Computed values

When AlBN2 [P3m1] (+2.4% uniaxial strain along [0001]) is calculated with CHGNet 0.3.0 (machine-learned potential) (remark: without LO-TO splitting), the ω_max(Γ) is 928 cm^-1. When Ni2Zn2SbAs [P4mm] (-1.5% uniaxial strain along [001]) is calculated with PET-OMat-S (machine-learned potential) (remark: without LO-TO splitting), the ω_max(Γ) is 229 cm^-1. We ran PBE on NaCaLaCl6 [P312] (remark: without LO-TO splitting) and found that its ω_max(Γ) is 252 cm^-1. When ordered In0.25Ga0.75Sb [R3m, No. 160] is calculated with r2SCAN (remark: without LO-TO splitting), the ω_max(Γ) is 219 cm^-1. When CaC2-type BaO2 is calculated with MACE-MPA-0+D3(BJ) (machine-learned potential) (remark: without LO-TO splitting), the ω_max(Γ) is 929 cm^-1. Experimentally, it has a highest zone-centre phonon of 843 cm⁻¹ (powder, Raman). We ran PET-OMat-S (machine-learned potential) on MnPdNi6 [P4/mmm] (remark: without LO-TO splitting) and found that its ω_max(Γ) is 276 cm^-1. When the potassium lanthanum zirconium oxide KLaZr2O6 [Pmm2, No. 25] is calculated with SevenNet-0 (machine-learned potential) (remark: without LO-TO splitting), the ω_max(Γ) is 728 cm^-1. We ran LDA on B2 AlRu (uniaxial strain ∥ [111]: -3%) (remark: without LO-TO splitting) and found that its ω_max(Γ) is 370 cm^-1. When 3C-SiC [F-43m, No. 216] (+2% equibiaxial strain in (111)) is calculated with PBEsol (remark: without LO-TO splitting), the ω_max(Γ) is 778 cm^-1. In experiments on unstrained SiC (3C (zinc blende), F-43m), the highest zone-centre phonon is 797.5 cm⁻¹ (292 K, FTIR reflectance). We ran PBEsol on a two-dimensional (2D) nanosheet of WTeSe (remark: without LO-TO splitting) and found that its ω_max(Γ) is 285 cm^-1. When ordered Cs0.5Rb0.5Cl [P4/mmm, No. 123] is calculated with PBE+D3(BJ) (remark: without LO-TO splitting), the ω_max(Γ) is 131 cm^-1. We ran PBEsol on the cadmium oxide CdO [F-43m, No. 216] (remark: without LO-TO splitting) and found that its ω_max(Γ) is 336 cm^-1. Experimentally, CdO (rocksalt, Fm-3m) has a highest zone-centre phonon of 262 cm⁻¹ (infrared measurements). When the lead ruthenium zirconium oxide PbRu2ZrO6 [P4/mmm, No. 123] is calculated with PBEsol (remark: without LO-TO splitting), the ω_max(Γ) is 730 cm^-1. When AlB2-type VB2 [P6/mmm, No. 191] (uniaxial strain ∥ [1-100]: -1.6%) is calculated with PBE (remark: without LO-TO splitting), the ω_max(Γ) is 961 cm^-1. We ran SevenNet-0 (machine-learned potential) on LuLaPCl [R3m, No. 160] (remark: without LO-TO splitting) and found that its ω_max(Γ) is 302 cm^-1. We ran PBE on La2Si2O7 [Fd-3m, No. 227] (remark: without LO-TO splitting) and found that its ω_max(Γ) is 651 cm^-1. We ran MACE-MPA-0 (machine-learned potential) on the calcium titanium niobium oxide Ca2TiNbO6 [P4/mmm, No. 123] (remark: without LO-TO splitting) and found that its ω_max(Γ) is 611 cm^-1. When 2H-Si0.5Ge0.5 is calculated with PET-OMat-S (machine-learned potential) (remark: without LO-TO splitting), the ω_max(Γ) is 398 cm^-1. In experiments on Si0.5Ge0.5 (diamond-type random alloy, Fd-3m), the highest zone-centre phonon is 490 cm⁻¹ (film, 300 K, Raman scattering). When the zirconium nitride ZrN [P63/mmc, No. 194] (-0.5% equibiaxial strain in (11-20)) is calculated with LDA (remark: without LO-TO splitting), the ω_max(Γ) is 669 cm^-1. We ran PBEsol on δ-NbN (remark: without LO-TO splitting) and found that its ω_max(Γ) is 405 cm^-1. When Bi2O2Se [I4/mmm, No. 139] (uniaxial strain ∥ [001]: -4.5%, transverse dimensions constant) is calculated with PBEsol (remark: without LO-TO splitting), the ω_max(Γ) is 445 cm^-1. When the vanadium antimonide V3Sb7 [Im-3m, No. 229] is calculated with SevenNet-0 (machine-learned potential) (remark: without LO-TO splitting), the ω_max(Γ) is 152 cm^-1. When CdZn3Se4 [Amm2] is calculated with SevenNet-l3i5 (machine-learned potential) (remark: without LO-TO splitting), the ω_max(Γ) is 201 cm^-1. We ran Stillinger-Weber (force field) on a two-dimensional (2D) nanosheet of MoSTe (in-plane εxx = εyy = +3%) (remark: without LO-TO splitting) and found that its ω_max(Γ) is 479 cm^-1. When Al2NP [P3m1, No. 156] (+2.4% equibiaxial strain in (0001)) is calculated with r2SCAN (remark: without LO-TO splitting), the ω_max(Γ) is 664 cm^-1. When BaSrTi2O6 [P4mm] (-1.2% uniaxial strain along [100]) is calculated with PET-OMAD-S (machine-learned potential) (remark: without LO-TO splitting), the ω_max(Γ) is 745 cm^-1. We ran PBEsol on zinc-blende GaSb [F-43m, No. 216] (+4.5% equibiaxial strain in (001)) (remark: without LO-TO splitting) and found that its ω_max(Γ) is 208 cm^-1. Experimentally, GaSb (F-43m) has a highest zone-centre phonon of 226 cm⁻¹ (by Raman scattering, on a bulk sample). When BaSbCl [Cc] (+1% uniaxial strain along [010]) is calculated with SevenNet-0+D3(BJ) (machine-learned potential) (remark: doubtful: it relaxed to a cell whose proportions differ from the given one's by over 8%; without LO-TO splitting), the ω_max(Γ) is 176 cm^-1. When intermetallic NbTiIr4 [F-43m, No. 216] is calculated with PET-MAD-S 1.6 (machine-learned potential) (remark: without LO-TO splitting), the ω_max(Γ) is 295 cm^-1. We ran PET-OMAD-S (machine-learned potential) on a two-dimensional (2D) nanosheet of GeBi2Te4 (in-plane εxx = εyy = -0.5%) (remark: without LO-TO splitting) and found that its ω_max(Γ) is 175 cm^-1. We ran MACE-MPA-0 (machine-learned potential) on hcp Rb [P63/mmc] (remark: without LO-TO splitting) and found that its ω_max(Γ) is 49 cm^-1. When the tantalum rhenium lead silicide TaRePb2Si2 [C2/m, No. 12] is calculated with SevenNet-l3i5 (machine-learned potential) (remark: without LO-TO splitting), the ω_max(Γ) is 311 cm^-1.